Computed values

trigonal AlGa2N3 (space group #156) by evGW0@r²SCAN → theoretical smallest direct gap 4.201 eV [experiment: AlGa2N3 (alloy, P63mc): band gap 4.09 eV (film, photoluminescence peak)]
triclinic C6H3I2NSe3 (space group #2), +3% uniaxial strain along [010], other dimensions held by r²SCAN+D3(BJ)-ATM → theoretical smallest direct gap 0.531 eV
C3H6MoN2O6 (space group P21/m) by DD-RSH-CAM → theoretical smallest direct gap 6.019 eV
triclinic C54H58Sn2 (space group #2) by HSE06+D3(BJ) → theoretical smallest direct gap 1.091 eV, hole mass (harmonic mean over directions) 1.736 m_e
rhombohedral AgGa5S7Se (space group #160) by PBEsol (remark: doubtful: the gap is so narrow that the bands may be crossed or inverted) → theoretical smallest direct gap 0.278 eV
rhombohedral Ag3AsO3 (space group #161) by TASK → theoretical smallest direct gap 2.716 eV
FeO4 (space group I-42m) by evGW0@r²SCAN → theoretical smallest direct gap 4.300 eV
orthorhombic Ta2O5 (ditantalum pentoxide) (space group #55) by HSE06@PBE → theoretical smallest direct gap 4.862 eV [experiment: Ta2O5 (Amm2): band gap 4.0 eV (powder, diffuse reflectance)]
rhombohedral LaYO3 (lanthanum yttriate) (space group #148), +1.5% biaxial strain in the (11-20) plane by HSE06 → theoretical smallest direct gap 5.918 eV, energy relative to the unstrained cell 3.980 meV/atom, mean in-plane stress, positive in tension 2.607 GPa
CsRbAgSb (space group P21/m) by revM11 → theoretical smallest direct gap 5.559 eV
Ga2In2As3Sb (space group P3m1) by HISS (remark: doubtful) → theoretical smallest direct gap 0.334 eV
monoclinic C2H2Cl4 (space group #14), at 2 GPa by evGW0@r²SCAN → theoretical smallest direct gap 8.543 eV
monoclinic Mg4SSeTe2 (space group #12) by PBEsol → theoretical smallest direct gap 0.488 eV
orthorhombic Cu2S2Se2SiZn (space group #42), at 12 GPa by LDA → theoretical smallest direct gap 1.182 eV
monoclinic C2H8MgN2O4S2 (space group #14), at 2 GPa by HSE06+D3 → theoretical smallest direct gap 5.437 eV
tetragonal caesium tin bromide, +3% biaxial strain in the (001) plane, other dimensions held by HSE06 → theoretical smallest direct gap 1.362 eV, energy relative to the unstrained cell 9.230 meV/atom, mean in-plane stress, positive in tension 1.154 GPa
monoclinic In5NPSb3 (space group #8) by r²SCANh (remark: doubtful) → theoretical smallest direct gap 0.235 eV
tetragonal SnO2 (tin(IV) oxide) (space group #87) by GLLB-SC → theoretical smallest direct gap 4.477 eV [experiment: SnO2 (P42/mnm): band gap 3.5 eV (n-type electrode)]
orthorhombic Ag2HgPbS2Te2 (space group #39), on the lattice of Ag2HgGeS2Te2 by HSE06 → theoretical smallest direct gap 0.262 eV, median energy of the optical transitions 1.601 eV
orthorhombic SrHfO3 (strontium hafnium oxide) (space group #63) by HSE06 → theoretical smallest direct gap 5.563 eV [experiment: SrHfO3 (Pnma): band gap 6.1 eV (film, spectroscopic ellipsometry)]
monoclinic Se10Ti2Zr3 (space group #12) by HSE06+D3(BJ) → theoretical smallest direct gap 0.637 eV
trigonal OSeSn (space group #144), -1% biaxial strain in the (0001) plane by HSE06 → theoretical smallest direct gap 2.375 eV
monoclinic C4H10F4GeS2 (space group #14) by SCAN0 → theoretical smallest direct gap 7.001 eV
monoclinic AsSe (arsenic monoselenide) (space group #14) by TASK → theoretical smallest direct gap 2.080 eV